Hf4N5 (space group I4/m), dilute Os solute
functional: r²SCAN
heat of solution of Os: 2.63 eV
heat of solution of Os at saturation: 2.63 eV
change of volume by one atom of Os: -3.6 Å³

(101)-oriented weberite-type TaLa<sub>3</sub>O<sub>7</sub> surface (space group Cmcm, #63)
functional: r²SCAN+rVV10
semilocal electron affinity: 2.13 eV
semilocal ionisation energy: 6.07 eV

ordered Ga<sub>0.5</sub>Al<sub>0.5</sub>N (space group Pna2<sub>1</sub>, #33)
functional: HSE06
complexity factor of the electrons in HSE06: 1
electron mass in HSE06, in the lightest direction: 0.27 mₑ
electron mass in HSE06, in the heaviest direction: 0.29 mₑ
least vertical distance from the electrons' band to the next, near its edge, in HSE06: 2.2 eV
assured complexity factor of the electrons in HSE06: 1
assured density-of-states mass of the electrons in HSE06: 0.27 mₑ

O3-NaScO2 (space group R-3m), (10-17) surface
functional: r²SCAN
surface energy: 1.0 J/m²

Mg3ScO4 (space group Pm-3m), (211) surface
functional: r²SCAN
work function: 3.6 eV

Mg<sub>12</sub>Ba (space group I4/mmm, #139)
functional: r²SCAN+rVV10
elongation of the equilibrium shape: 1
flatness of the equilibrium shape: 1.079
share of the equilibrium shape on its main form of face: 19 %
mean surface energy of the equilibrium shape: 0.82 J/m²
formation energy of a 5 nm particle: 0.115 eV per atom
sphericity of the equilibrium shape: 0.98

AgInW2O8 (space group P2/c)
functional: r²SCAN
electronic permittivity by r2SCAN: 4.98

elpasolite Cs2LiYCl6 (space group Fm-3m)
functional: r²SCAN
density: 3.30 g/cm³
energy above competing phases: -19 meV/atom
cohesive energy: 3.95 eV/atom
experimental value: density = 3.31 g/cm³

(041)-oriented ordered Ba<sub>0.5</sub>Ca<sub>0.5</sub>Sn surface (space group Cmcm, #63)
functional: r²SCAN
work function: 2.2 eV

NiSi<sub>32</sub> (space group I-43m, #217), no spin
functional: r²SCAN+rVV10
volume: 19 Å³ per atom

Ti<sub>2</sub>GeO<sub>6</sub> (space group P-31m, #162)
functional: r²SCAN
net magnetic moment: 0.0 μB per atom

Ni5SnO4(BO3)2 (space group Pnma)
functional: r²SCAN+U
net magnetic moment: 0.0 μB per atom

Ti<sub>2</sub>HfN<sub>4</sub> (space group Cmcm, #63)
functional: r²SCAN
density: 7.62 g/cm³
energy above competing phases: 27 meV/atom
cohesive energy: 6.72 eV/atom
states at Fermi level: 0.06 per eV per atom

CuNi<sub>2</sub>Si<sub>4</sub> (space group R-3m, #166)
functional: r²SCAN
surface energy of the lowest termination of the easiest face: 1.48 J/m²
work function of the lowest termination of the easiest face: 4.88 eV

DyMn2O5 (space group Pbam)
functional: r²SCAN+U
remark: 4f moments left out
net magnetic moment: 0.0 μB per atom

Fe (space group Im-3m, #229), no spin
functional: r²SCAN
volume: 10 Å³ per atom
experimental value: Fe (Im-3m): volume = 11.73 Å³/atom (diffraction)